Calculated properties

Q: What does MACE-MPA-0 (machine-learned potential) give for SrZn2Sb2 (P-3m1) (at 2 GPa)?
A: The volume is 27 Å³/atom.
Experiment gives SrZn2Sb2 (P-3m1) at ambient pressure a volume of 27.06 Å³/atom (diffraction).

Task: estimate the Stillinger-Weber (force field) result for CdZnSe2 (P6_3mc).
Answer: volume 25 Å³/atom

Task: estimate the GGA-PBE result for WMoO6 (P4mm).
Answer: volume 14 Å³/atom

Task: estimate the GGA-PBEsol result for InGaN2 (P3m1) (+1.5% biaxial strain in the (0001) plane).
Answer: volume 14 Å³/atom

Task: estimate the GGA-PBEsol result for Na2MgSn (P63/mmc) (+2% uniaxial strain along [0001]).
Answer: volume 28 Å³/atom
When unstrained Na2MgSn (P63/mmc) is measured, the volume is 27.85 Å³/atom (293 K, diffraction).

Task: estimate the LDA result for MgHgSe2 (R3m) (+1% biaxial strain in the (10-10) plane).
Answer: volume 27 Å³/atom

Task: estimate the MACE-MPA-0+D3(BJ) (machine-learned potential) result for SrAl2ZrO6 (R32).
Answer: volume 10 Å³/atom

Q: What does PET-MAD-S 1.6+D3(BJ) (machine-learned potential) give for LaYAl2O6 (R32) (+3.6% uniaxial strain along [11-20])?
A: The volume is 11 Å³/atom.

Q: What does SevenNet-0 (machine-learned potential) give for Hf2TiGeO8 (Cm)?
A: The volume is 13 Å³/atom.

Task: estimate the LDA result for InGa5As3Sb3 (P3m1).
Answer: volume 26 Å³/atom

Task: estimate the PET-OMat-S (machine-learned potential) result for MoGeSi (I4mm) (+1.5% biaxial strain in the (001) plane).
Answer: volume 15 Å³/atom

Task: estimate the GGA-PBEsol result for SrHfO3 (Imma).
Answer: volume 13 Å³/atom

Q: What does PBE+U give for LiNiAlF6 (P321)?
A: The volume is 10 Å³/atom.

Task: estimate the r²SCAN result for GaIn5N6 (Amm2).
Answer: volume 14 Å³/atom

Task: estimate the GGA-PBEsol result for GeSn2N4 (P2_1/m).
Answer: volume 16 Å³/atom

Task: estimate the SevenNet-0 (machine-learned potential) result for Ca2FeSbO6 (P4/mmm).
Answer: volume 12 Å³/atom

Q: What does GGA-PBEsol give for Ga2NAs (P3m1)?
A: The volume is 17 Å³/atom.

Task: estimate the GGA-PBEsol result for hexagonal Na3Bi (P63/mmc).
Answer: volume 31 Å³/atom

Q: What does GGA-PBEsol give for HfZr2N3 (C2/c)?
A: The volume is 12 Å³/atom.

Q: What does GGA-PBEsol give for Ga2AsN3 (R3)?
A: The volume is 12 Å³/atom.

Q: What does rev-vdW-DF2 give for wurtzite BN?
A: The volume is 6 Å³/atom.
As measured, BN (F-43m) has a volume of 5.91 Å³/atom (diffraction).

Q: What does PET-MAD-S 1.6 (machine-learned potential) give for Co2SbAsS2 (P21) (+0.8% biaxial strain in the (001) plane)?
A: The volume is 16 Å³/atom.

Q: What does PBEsol+D3(BJ) give for InAlN2 (I-42d) (+3.6% biaxial strain in the (001) plane)?
A: The volume is 13 Å³/atom.

Q: What does PET-OMAD-S (machine-learned potential) give for In3GaP4 (Pmmm) (at 4.5 GPa)?
A: The volume is 19 Å³/atom.

Task: estimate the GGA-PBEsol result for Ge2Sb2Te5 (Cm).
Answer: volume 30 Å³/atom

Q: What does GGA-PBEsol give for TiCo2Cu (P3m1)?
A: The volume is 12 Å³/atom.

Task: estimate the GGA-PBE result for ScBiAl2O6 (R3) (+2% biaxial strain in the (0001) plane).
Answer: volume 11 Å³/atom

Task: estimate the GGA-PBE result for tetragonal PbTiO3 (P4mm) (+3% uniaxial strain along [100]).
Answer: volume 14 Å³/atom
Measurements on unstrained PbTiO3 (P4mm) find a volume of 12.66 Å³/atom (90 K, diffraction).

Q: What does GGA-PBEsol give for TaVO5 (P2/m) (at 20 GPa)?
A: The volume is 11 Å³/atom.
Measurements on TaVO5 (Pnma) at ambient pressure find a volume of 16.19 Å³/atom (diffraction).

Q: What does r²SCAN give for KNbO3 (Amm2)?
A: The volume is 13 Å³/atom.
As measured, KNbO3 (Amm2) has a volume of 12.94 Å³/atom (diffraction).

Q: What does GGA-PBEsol give for Pb2TiSnO6 (Pmm2)?
A: The volume is 13 Å³/atom.

Q: What does MACE-MPA-0 (machine-learned potential) give for PdRuSi2 (P2_1/m)?
A: The volume is 14 Å³/atom.